* La-Sn compound La₃Sn in Pm3̄m, cubic: AM05 average volume per atom 30.5 Å³/atom; vs lab value: volume 33.65 Å³/atom (diffraction)
* LiBiTi₂O₆ (lithium bismuth titanium oxide) in P4mm, tetragonal: SevenNet-0 (machine-learned potential) average volume per atom 13.4 Å³/atom
* CrMoRu in Imma: HSE06 longitudinal sound velocity v_l (polycrystalline) 6.625 km/s, isotropic aggregate V_S 3.452 km/s, Debye characteristic temperature from elastic data 482.3 K
* Mg-Y-Sn compound MgYSn₂ in P4/mmm, tetragonal, +1.5% shear strain between [001] and [110]: HSE06 calculated bandgap energy 0.00 eV
* KSePS in Cc: PBEsol ρ_calc 2.673 g cm⁻³, average nearest-neighbour interatomic distance 2.373 Å, a 12.53 Å, lattice parameter b 6.211 Å, c-axis lattice parameter 5.936 Å, angle between the a and c axes of the conventional cell 103.0 °
* BaHfP₂ (barium hafnium phosphide) in R3̄m, rhombohedral: PET-OMat-S (machine-learned potential) (remark: without LO-TO splitting) maximum zone-center phonon frequency (no LO-TO splitting) 313 cm^-1
* L10 VPt, +2% biaxial strain in the (001) plane, other dimensions held: r2SCAN-L density of electronic states g(E) within roughly 0.2 eV on either side of the Fermi level 0.846 states/eV per atom, average Fermi velocity 3.793 10⁵ m/s, energy difference ΔE with respect to the unstrained lattice 19.42 meV/atom, mean in-plane normal stress in the tension-positive convention 10.49 GPa
* Au3Ag2In in P-6m2: MS-PBEl average volume per atom 18.0 Å³/atom
* Co2AlRu3Cu2 in I4mm: PBEsol (remark: doubtful: the cell and its end members may not have kept one structure) excess enthalpy over a mechanical mixture of P4/mmm CoRu₂Cu and P4/mmm CoAl₂Cu -36.09 meV/atom
* GaCl2I in C2/m, at 3 GPa: optPBE-vdW lowest Γ-point phonon frequency excluding acoustic modes (imaginary reported as negative) 17.89 cm^-1
* BiSb₃S₆ in Cm, monoclinic: LDA average volume per atom 23.8 Å³/atom
* KInSe (potassium indium selenide) in Cmcm, orthorhombic: HSE12s lowest Γ-point phonon frequency excluding acoustic modes (imaginary reported as negative) -41.32 cm^-1